First-principles data

We ran GGA-PBE on CrGeSeTe (R3m, rhombohedral) and found that its atomic volume is 23 Å³ per atom. When PdAu (R-3m, rhombohedral) (+0.8% isotropic strain within the (0001) plane) is calculated with EAM (force field), the atomic volume is 16 Å³ per atom. When delafossite PtCoO2 (uniaxial strain ε = -3% along [11-20]) is calculated with GGA-PBEsol, the atomic volume is 10 Å³ per atom. We ran MACE-MPA-0+D3(BJ) (machine-learned potential) on YPaO4 (I41/amd) (+4.5% biaxial strain in the (001) plane) and found that its atomic volume is 14 Å³ per atom. When Tl5Sb4Bi (I-4m2, tetragonal) is calculated with LDA, the atomic volume is 37 Å³ per atom. We ran GGA-PBEsol on Nb5Al2C3 (R-3m, rhombohedral) and found that its atomic volume is 14 Å³ per atom. When InGa2Al3N6 (P3m1, trigonal) is calculated with GGA-PBEsol, the atomic volume is 12 Å³ per atom. We ran LDA on beta′-AgZn (Pm-3m) and found that its atomic volume is 15 Å³ per atom. In experiments on it, the volume is 15.72 Å³/atom (diffraction).